## PbSn2La (#123)
PBEsol results
K_0: 60 GPa

## Al
PBEsol results
K_0: 83 GPa
measured: bulk modulus = 76 GPa (fcc, 298 K, from elastic constants)

## Pt
PBEsol results
K_0: 290 GPa
measured: bulk modulus = 278 GPa

## RuVSi (#216)
LDA results
K_0: 208 GPa

## Al3CuCo (#156)
EAM (force field) results
K_0: 90 GPa

## antifluorite Li2Se, +0.8% [001] uniaxial strain
PBEsol results
K_0: 35 GPa

## Al3Rh (#187)
PET-OMAD-S (machine-learned potential) results
K_0: 99 GPa

## HgBeS2 (#115)
PET-OMAD-S (machine-learned potential) results
K_0: 74 GPa

## Al2CGe (P63/mmc)
PBEsol results
K_0: 125 GPa

## C (Fd-3m), at 12 GPa
PET-OMAD-S (machine-learned potential) results
K_0: 472 GPa
measured: C (diamond, Fd-3m) at ambient pressure: bulk modulus = 442 GPa (ultrasonic measurement)

## cubic Li2S, under 15 GPa
PET-OMAD-S (machine-learned potential) results
K_0: 87 GPa
measured: Li2S (Fm-3m) at ambient pressure: bulk modulus = 52 GPa

## In2IrLi (#225)
LDA results
K_0: 131 GPa